Within HSE06+D3, CTe2 (No. 62) is found to have a calculated smallest direct gap of 1.839 eV.
SeO2 (No. 26) (+0.75% equibiaxial strain in (100)) was studied in TASK, where its calculated smallest direct gap equals 5.009 eV.
Within r²SCAN0, TiSn2Pt2Se10 (No. 156) (remark: doubtful) is found to have a calculated smallest direct gap of 1.044 eV.
CO2 (Pbcn) (at 1.5 GPa) was studied in SCAN0, where its calculated smallest direct gap equals 9.492 eV.
Within DD-r²SCANH, PbMgLa2O5 (Immm) is found to have a calculated smallest direct gap of 3.560 eV.
altaite (PbTe) (+3.6% [110]/[001] shear strain) was studied in HISS, where its calculated smallest direct gap equals 1.228 eV, its energy relative to the unstrained cell equals 2.369 meV/atom and its shear stress equals 0.615 GPa. Measurements on unstrained PbTe (rocksalt, Fm-3m) find a smallest direct gap of 0.32 eV (300 K).
Within hybrid DFT (HSE06), Bi2WO6 (No. 41) (+2% equibiaxial strain in (100)) is found to have a calculated smallest direct gap of 3.753 eV, an energy relative to the unstrained cell of 3.834 meV/atom and a mean in-plane stress, positive in tension of 2.163 GPa.
Within evGW0@r²SCAN, CSe2 (No. 205) is found to have a calculated smallest direct gap of 4.798 eV.
Within r²SCAN+D3(BJ), Ge2H7N3O2 (No. 2) is found to have a calculated smallest direct gap of 3.745 eV.
Within GW (G0W0@r²SCAN), BiSbSe2Te (No. 156) (with the lattice vectors of InSbSe2Te) is found to have a calculated smallest direct gap of 0.702 eV. In the lab, unstrained BiSbSe2Te (alloy, R-3m) shows a band gap of 0.16 eV (300 K, onset of infrared transmittance).
Within GW (G0W0@r²SCAN), CuBiW2O8 (No. 1) (P = 5 GPa) is found to have a calculated smallest direct gap of 1.765 eV. As measured, CuBiW2O8 (P1) at ambient pressure has a smallest direct gap of 1.91 eV (powder, UV-visible absorption).
Within GW (G0W0@r²SCAN), Ba2PbO2S2 (No. 11) (with the lattice vectors of Ba2GeO2S2) is found to have a calculated smallest direct gap of 2.365 eV.
PbZn2O3 (No. 71) was studied in DFT-LDA, where its calculated smallest direct gap equals 1.859 eV.
Within HSEsol, CaMg5Se6 (C2/m) (+1.6% biaxial strain in the (100) plane) is found to have a calculated smallest direct gap of 3.037 eV.
Within DD-PBE0, hexagonal WO3 (No. 191) is found to have a calculated smallest direct gap of 2.286 eV. When WO3 (P21/c) is measured, the smallest direct gap is 3.5 eV (direct optical gap, photoelectrochemical).
Within LC-ωPBE, NaHSe (No. 129) is found to have a calculated smallest direct gap of 8.475 eV and a median energy of the optical transitions of 12.69 eV.
Within B3LYP+SOC, Ba4PbO5 (No. 87) is found to have a calculated smallest direct gap of 3.337 eV.
C8H8N2O2 (No. 15) was studied in evGW0@PBEsol, where its calculated smallest direct gap equals 4.912 eV.
CsAgO (No. 139) (with the lattice vectors of CsAuO) was studied in AM05, where its calculated smallest direct gap equals 1.464 eV.
MgLi2SnS4 (No. 111) was studied in hybrid DFT (HSE06), where its calculated smallest direct gap equals 2.987 eV and its hole mass (harmonic mean over directions) equals 0.766 m_e.
Ge4SeTe3 (No. 8) (-3.6% equibiaxial strain in (001)) was studied in DFT-LDA (remark: doubtful: the gap is so narrow that the bands may be crossed or inverted), where its calculated smallest direct gap equals 0.597 eV.
CdSnO2 (No. 25) (P = 8 GPa) was studied in PBEsol+D3(BJ), where its calculated smallest direct gap equals 0.659 eV.
Within revM06, Cu2ZnSiS2Se2 (No. 42) is found to have a calculated smallest direct gap of 3.644 eV.
C18H10Cl2O2S2 (No. 2) was studied in DD-RSH-CAM, where its calculated smallest direct gap equals 3.085 eV. As measured, it has an optical gap of 2.08 eV (295 K, optical spectroscopy).
Zn3S2Se (No. 186) was studied in B3PW91, where its calculated smallest direct gap equals 3.154 eV.
Within DFT (r2SCAN), La3TaSe7 (Cmcm) is found to have a calculated smallest direct gap of 0.947 eV.
Hg3Zn4Te7 (No. 160) (R3m ordered phase, 14% dissimilar pairs) was studied in hybrid DFT (HSE06), where its calculated smallest direct gap equals 0.631 eV.
CaBi2ZrO6 (No. 146) was studied in hybrid DFT (HSE06), where its calculated smallest direct gap equals 4.496 eV.
Within DFT (PBEsol), CsSnSbBr6 (No. 149) is found to have a calculated smallest direct gap of 2.459 eV.
Within hybrid DFT (HSE06), ReSTe (No. 216) (-1.5% [110] uniaxial strain) is found to have a calculated smallest direct gap of 1.007 eV.
C12H4F4Cl2O2 (No. 2) (P = 4 GPa) was studied in HSE06+D3(BJ), where its calculated smallest direct gap equals 2.164 eV.
Within DFT (PBEsol), Mg2CdHgSe4 (No. 121) is found to have a calculated smallest direct gap of 1.008 eV.